With revTPSS, we obtain for CsHoZnTe3 (Cmcm) an E_form of -1.12 eV per atom. Calculations on PbHfO3 (Pbam) with HSEsol yield an elastic stiffness constant C33 of 272 GPa, an elastic stiffness constant C44 of 79.9 GPa and an elastic stiffness constant C66 of 90.7 GPa. As measured, HgIn2Se4 (I-4) has a band gap of 1.45 eV. Calculations on HgIn2Se4 (mercury indium selenide) (I-4) (structure relaxed with r2SCAN+rVV10) with DD-r2SCANH with spin-orbit coupling yield a theoretical direct gap E_g^dir of 1.53 eV. Calculations on RbBa2P5O15 (Pc) with RPBE yield a unit-cell edge length a of 9.048 angstrom, a b-axis length of 7.614 angstrom, a lattice parameter c of 14.461 angstrom and a lattice parameter β of 128.68 degrees. In the lab, LaCuOS (P4/nmm) shows a volume of 17.00 Å³/atom (diffraction). With MS2, we obtain for LaCuOS (lanthanum copper oxysulfide) (P4/nmm) a mean atomic volume of 16.6 A^3/atom. In experiments on Cr2(SO4)3 (R-3), the volume is 12.30 Å³/atom (diffraction). Calculations on Cr2(SO4)3 (chromium(III) sulfate) (R-3) with MS2 yield a mean atomic volume of 12.4 A^3/atom. With LC-ωPBE, we obtain for Ba3Ho2P4S16 (Pbcn) (at the r2SCAN geometry) (remark: 4f levels left out) a theoretical direct gap E_g^dir of 8.54 eV. Calculations on Sr-åkermanite (strontium magnesium disilicate) with DFT-HSE06 yield a theoretical direct gap E_g^dir of 6.61 eV.